Computed values

mercury indium selenide [C2, #5] by PET-OMAD-S (machine-learned potential) -> average volume per atom 28.2 Å³/atom; vs experimental value: HgIn2Se4 (I-4): volume = 28.00 Å³/atom (diffraction)
AlGa3N3P [P3m1, #156], Si substituting for Ga (Si_{Ga}) (site 1 of 3), 16.7% Si by PBE+D3(BJ) -> electronic density of states near the Fermi level (within about 0.4 eV) 0.122 states/eV per atom
(001) elemental iron surface [Fm-3m, #225], 7.3 Å film by WC -> electronic density of states near the Fermi level (within about 0.2 eV) 1.369 states/eV per atom, spin polarization ratio near the Fermi energy 1.07 %, largest atomic spin magnetic moment 2.351 μB
rhombohedral LaAlO3 [R-3c] by PBE -> average volume per atom 11.1 Å³/atom; vs experimental value: volume = 10.85 Å³/atom (diffraction)
CaCd2P2 [P-3m1] by PET-OMat-S (machine-learned potential) -> average volume per atom 22.8 Å³/atom; vs experimental value: volume = 22.28 Å³/atom (diffraction)
ordered Mg0.5Zn0.5O, film, in (001) orientation,, about 9 Å thick ({100} on the underlying cubic axes), with Sn for the outermost Zn by PBEsol+D3(BJ) -> ionization energy 4.62 eV
(001) NiCoSi4 surface [C2/m, #12], 12.9 Å film by PBEsol -> work function φ 5.06 eV
AlGa4InP6 [R3, #146], Cd substituting for Ga (Cd_{Ga}) (site 1 of 2), 1 in 8 by r2SCAN -> unit-cell edge length a 6.764 Å, lattice parameter c 19.54 Å, average distance from the dopant site to its 4 nearest neighbors 2.519 Å, relative variation of the volume per atom 1.662 %
SnPbSi4C2Ge4 [Cm] by r2SCAN (remark: doubtful: the cell and its end members may not have kept one structure) -> E_mix (ref. SnSi2CGe2 and PbSi2CGe2, both Cm) 20.15 meV atom⁻¹
(111) fcc elemental rhodium surface, 6.5 Å film by PBEsol -> work function φ 5.21 eV; vs experimental value: work function = 5.6 eV ((111) face)
ordered Sb2Se1.5Te1.5 [P2/m, #10] by PBE+D3(BJ) -> compression modulus 39 GPa
SnIn2Au2Sb [Amm2, #38] by r2SCAN -> average volume per atom 24.9 Å³/atom
thorium(IV) silicate [I41/amd, #141] by r2SCAN -> C44 63.90 GPa, Poisson's ratio νH in the Hill approximation 0.347, longitudinal acoustic velocity (polycrystalline average) 6.226 km s⁻¹, transverse wave speed cT in a polycrystalline solid 3.014 km s⁻¹, Debye temperature (elastic) 423.7 K
ordered W0.25Mo0.75N [P-3m1, #164], neutral vacant W site (Va_{W}), 32-atom cell by RPBE -> electronic density of states near the Fermi level (within about 0.4 eV) 0.383 states/eV per atom
3C-carborundum by PBE+D3(BJ) -> calculated lowest direct bandgap 4.528 eV; vs experimental value: smallest direct gap = 6.0 eV (cubic, 300 K)
(11-20) CuCo surface [P-6m2, #187], 4.9 Å film by PBEsol -> work function φ 4.58 eV
(110) ordered Ge0.5Si0.5O2 surface [I41md, #109], 6.5 Å film by LDA -> conduction band minimum below the vacuum level 5.85 eV
(100) NbTaO5 surface [Pmn21, #31], 9.6 Å film by PBEsol -> γ_surf 0.81 J/m²
rock-salt NaBr [Fm-3m], (110) surface, 8.5 Å film by HSE06 -> calculated bandgap 4.82 eV; vs experimental value: bulk NaBr (NaCl structure, Fm-3m): band gap = 7.5 eV (approximate value)
HgTe [F-43m], (110) surface, 4.7 Å film by HSE06 -> ionization energy 5.53 eV; vs experimental value: HgTe (F-43m): ionisation energy = 5.5 eV (photoelectric threshold)
potassium bromide [Pm-3m, #221], Te substituting for Br (Te_{Br}), 1 in 16 by PBEsol -> energy of substitution 3.36 eV
CdO [F-43m] by WC -> Hill shear modulus 16.21 GPa, Young's modulus E in the Hill approximation 46.40 GPa, C11 121.4 GPa, C12 107.9 GPa, C44 28.83 GPa, Poisson's ratio νH in the Hill approximation 0.431
ordered Mg3Sb1.5As0.5 [R-3m, #166] by PBEsol -> formation energy -0.29 eV/atom
Na6AsPSe8 [P-4, #81], neutral vacant Na site (Va_{Na}) (site 3 of 4), 32-atom cell by r2SCAN -> calculated largest eigenvalue gap in the neighborhood of the Fermi level 0.992 eV, calculated gap between the highest occupied and lowest unoccupied levels 0.000 eV
cesium sodium yttrium fluoride [Fm-3m, #225], S substituting for F (S_{F}), 16.7% S by PBE -> average distance from the dopant site to its 2 nearest neighbors 2.769 Å, relative variation of the volume per atom 13.01 %
ordered AlSe0.5S0.5 [P-6m2, #187], neutral Al-on-Se antisite (Al_{Se}), 32-atom cell by PBE+D3(BJ) (remark: doubtful: the moment doesn't fit the electron count, so bands are partly filled on this k-mesh) -> net spin magnetisation per cell 0.782 μB, largest atomic spin magnetic moment 0.037 μB
(11-20) LaNaOSe surface [R3m, #160], 12.0 Å film by r2SCAN (remark: doubtful: it includes the strain energy of another functional's geometry) -> γ_surf 0.46 J/m²
Al3GaB2As5P [Cm, #8] by PBE -> ρ 4.087 g/cm3, mean nearest-neighbour distance 2.242 Å, unit-cell edge length a 14.25 Å, lattice parameter b 3.752 Å, lattice parameter c 9.092 Å, β (conventional cell) 105.0 deg
(110) Heusler MnCo2Ti surface, 4.1 Å film by PW91 (remark: doubtful) -> magnetic moment per atom 1.02 μB per atom
(010) ordered Hf0.5Zr0.5O2 surface [P21/m, #11], 5.4 Å film by HSE06@PBE -> calculated lowest direct bandgap 4.931 eV
(0001) hexagonal moly disilicide surface, 13.1 Å film by HSE06 -> work function φ 4.09 eV; vs experimental value: MoSi2 (I4/mmm): work function = 4.73 eV
MoW3SeS5Te2 [Pm, #6] by r2SCAN+D3(BJ) -> ρ 7.775 g/cm3, mean nearest-neighbour distance 2.461 Å, unit-cell edge length a 5.641 Å, lattice parameter b 3.276 Å, lattice parameter c 13.21 Å, β (conventional cell) 92.23 deg